First-principles data

With r²SCAN, we obtain for chalcopyrite zinc silicon diarsenide an a of 5.606 Å and a c of 10.926 Å. Experimentally, ZnSiAs2 (I-42d) has a = 5.61, c = 10.88 Å.
Calculations on cubic perovskite TlMnCl3 (Pm-3m) with r2SCAN+D3 (remark: D3 may have made this false) yield an a of 5.012 Å. In the lab, TlMnCl3 (Pm-3m) shows a = 5.025 Å (G0, cubic perovskite, 297 K).
Calculations on full-Heusler Ni₂NbGa with PBEsol yield an a of 5.910 Å. As measured, Ni2NbGa (Fm-3m) has a = 5.956 Å (experimental value quoted from Waki et al.).
With RPBE, we obtain for defect chalcopyrite mercury indium selenide a ΔE_f of -0.41 eV per atom.
Calculations on orthorhombic LaGaO3 (Pnma) with PBEsol yield a ΔE_f of -2.77 eV per atom.
With BEEF-vdW, we obtain for cerium orthovanadate (I4₁/amd, #141) a spin magnetic moment of Ce of 0.92 μB.
Calculations on YAlO3 (Pnma) with r2SCAN+D3 yield a K_0 of 214 GPa. In experiments on it, the bulk modulus is 192 GPa (isothermal equation of state from diffraction to 8.8 GPa).
With vdW-DF3-opt2, we obtain for BaMn₂P₂ (I4/mmm, #139) an elastic stiffness constant C33 of 122 GPa, an elastic stiffness constant C44 of 55.2 GPa and an elastic stiffness constant C66 of 83.4 GPa.
Calculations on Mo5Ge3 (P63/mcm) with vdW-DF3-opt2 yield a ΔE_f of -0.01 eV per atom.
With r2SCAN+D3, we obtain for ferrite (elemental iron) a volume per atom of 11.6 A^3/atom. Experiment gives it a volume of 11.64 Å³/atom (10 K, diffraction).
Calculations on C15 LaPt₂ (Fd3̄m, #227) with HSE06 yield a total magnetic moment per atom of 0.05 Bohr magnetons per atom.
Calculations on A15 V₃Sn (Pm3̄n, #223) with PET-OMATPES (a learned potential that was trained on r2SCAN), at its own relaxed structure and not DFT's yield a volume per atom of 15.1 A^3/atom. In the lab, it shows a volume of 15.44 Å³/atom (diffraction).